DFT results

crystal, symmetry, system, functional, remark, result, lab value
rubidium gold bromide (Rb₄AuBr₃), Cmmm, -, rSCAN, -, calculated electronic band gap 3.6 eV, -
ordered YSb₀.₂As₀.₈, Immm, -, r²SCAN, -, "density 5.588 g/cm3; ⟨dNN⟩ 2.915 Å; a-axis lattice constant 4.162 Å; lattice parameter b 5.918 Å; c lattice constant 20.90 Å; ⟨dNN⟩ (Y site, 6-fold coordination) 2.953 Å", -
scandium bismuth oxide (ScBiO₃), Cc, "+3% biaxial strain in the (001) plane, other dimensions held", HSE, -, "calculated minimum direct band gap 4.366 eV; E_strained − E_unstrained 14.56 meV per atom; average in-plane normal stress (+ tensile, − compressive) 5.285 GPa", -
Li2YO6I, R-3, -, HSE06+BSE, -, binding energy of the first direct exciton 1.598 eV; energy of the first bright exciton 4.183 eV; n_BSE(589 nm) 1.956, -
rubidium indium iodide (RbIn₄I₅), I4/m, -, SevenNet-l3i5 (machine-learned potential), -, atomic volume 45 Å³ per atom, -
V3S2Se4, P-3m1, -, rVV10, -, atomic volume 20 Å³ per atom, -
YCo₃NiSn intermetallic, P2/m, -, PBEsol+DMFT, -, largest lasting magnetic moment of any d shell in the paramagnetic regime 0.797 μB; highest instantaneous on-site magnetic moment of the d electrons 1.583 μB; effective mass enhancement 2.261, -
EuIn₂O₄I, P4/mmm, -, HSE, doubtful, calculated electronic band gap 1.0 eV, -
ThCr2Si2-type SrCo2Si2, I4/mmm, +0.5% biaxial strain in the (001) plane, MACE-MPA-0 (machine-learned potential), -, "E_strained − E_unstrained 0.328 meV per atom; average in-plane normal stress (+ tensile, − compressive) 0.634 GPa", -
BaMgCu₂V₂O₈, P3̄, -, HSE06+BSE, -, binding energy of the first direct exciton 0.920 eV; energy of the first bright exciton 2.558 eV, -
stishovite (SiO₂), P4₂/mnm, -1% uniaxial strain along [100], B1WC, -, calculated minimum direct band gap 7.380 eV, "unstrained SiO2 (P42/mnm): optical gap = 8.75 eV (single crystal, 290 K, optical absorption threshold)"
cesium silver osmium oxide (CsAgOsO₄), I4̄, -, r2SCAN+D3(BJ), -, average electron effective mass 0.98 m_0, -
barium magnesium nitride (BaMg₂N₂), P3̄m1, -, r²SCAN, -, a-axis lattice constant 3.673 Å; c lattice constant 6.699 Å; density 4.538 g/cm3; ⟨dNN⟩ 2.333 Å; average distance d_avg from Ba to the 6 nearest atoms 2.897 Å, -
rock-salt SnSe, Fm3̄m, -, PET-OMat-S (machine-learned potential), -, atomic volume 28 Å³ per atom, volume = 27.27 Å³/atom (diffraction)
AgGaTe₂O₈, C2/m, -, r²SCAN, without LO-TO splitting, maximum zone-center phonon frequency (no LO-TO splitting) 853 cm^-1, -
tantalum niobium tungsten carbide (Ta₄NbWC₃), P3m1, -, r²SCAN, -, intrinsic resistivity at 300 K 17 uOhm cm, -
V2TaSn, Cmcm, "-2.25% biaxial strain in the (001) plane, other dimensions held", HSE, -, "electronic DOS in a window of about ±0.2 eV centered on the Fermi energy 0.546 states/eV per atom; E_strained − E_unstrained 21.67 meV per atom; average in-plane normal stress (+ tensile, − compressive) -9.796 GPa", -
cesium yttrium mercury fluoride (CsYHgF₆), P312, -1% uniaxial strain along [0001], HSE12+SOC, -, calculated minimum direct band gap 5.908 eV, -
barium aluminum tin hydride (BaAlSnH), P3m1, -, PBEsol+D3(BJ), -, atomic volume 22 Å³ per atom, -
TaWRu4Rh2, P4/mmm, -, PET-OMat-S (machine-learned potential), -, lowest zone-center optical phonon frequency (negative if imaginary) 112.7 cm^-1, -
MgLaCu2, Fm-3m, +3.6% biaxial strain in the (111) plane, r2SCAN+SOC, -, atomic volume 21 Å³ per atom, -
EuPdZnAl2, Fmm2, -, GGA-PBEsol, -, electronic DOS in a window of about ±0.4 eV centered on the Fermi energy 1.676 states/eV per atom; degree of spin polarisation around EF 68.77 %; maximum zone-centre vibrational frequency of the computational cell 328.3 cm^-1; largest single-site spin moment (m_max) 6.696 μB, -
Tl₄InBr₃I₂, C2/m, -, GGA-PBEsol, -, calculated minimum direct band gap 1.438 eV, -
vanadium tin oxide (VSn₃O₈), Immm, -, GGA-PBEsol, -, Voigt–Reuss–Hill shear modulus 92.52 GPa; Hill-averaged Young's modulus 240.9 GPa; maximum zone-centre vibrational frequency of the computational cell 751.9 cm^-1; largest single-site spin moment (m_max) 0.835 μB; Voigt-Reuss-Hill Poisson ratio ν_VRH 0.302; isotropic aggregate VP 7.135 km s⁻¹, -
Ba2Ag2AsBi, P-6m2, -, r²SCAN, -, "density 6.970 g/cm3; ⟨dNN⟩ 3.034 Å; a-axis lattice constant 4.821 Å; c lattice constant 9.165 Å; ⟨dNN⟩ (Bi site, 3-fold coordination) 2.784 Å", -
AuPd₂In intermetallic, P4/mmm, -, HSEsol, -, electronic DOS in a window of about ±0.2 eV centered on the Fermi energy 0.162 states/eV per atom; avg. Fermi velocity vF 7.298 10⁵ m/s, -
ordered HfSi₀.₅Ge₀.₅, Amm2, on the lattice of Ti2SiGe, LAK, doubtful, avg. Fermi velocity vF 5.463 10⁵ m/s, -
SeO2, C2/c, -, PET-OMat-S+D3(BJ) (machine-learned potential), without LO-TO splitting, maximum zone-center phonon frequency (no LO-TO splitting) 707 cm^-1, -
CsCl-type CoAl, -, +2.4% shear strain between [110] and [001], vdW-DF-cx, -, calculated electronic band gap 0.0 eV, "unstrained CoAl (Pm-3m): band gap = 0 eV (metallic, no gap)"
potassium indium chloride (KInCl₂), R3̄m, -, PBEsol+D3(BJ), doubtful: it relaxed to a cell whose proportions differ from the given one's by over 8%, lowest zone-center optical phonon frequency (negative if imaginary) -67.36 cm^-1, -
CaPtSi2, P63/mmc, -, SOGGA, "doubtful: the average over energy may be far from the value at the Fermi level itself, and can even change the other way", electronic DOS in a window of about ±0.2 eV centered on the Fermi energy 0.331 states/eV per atom, -
hafnium tantalum carbide (Hf₃TaC₄), P4/mmm, -, r²SCAN, -, ΔEf -1.1 eV/atom, -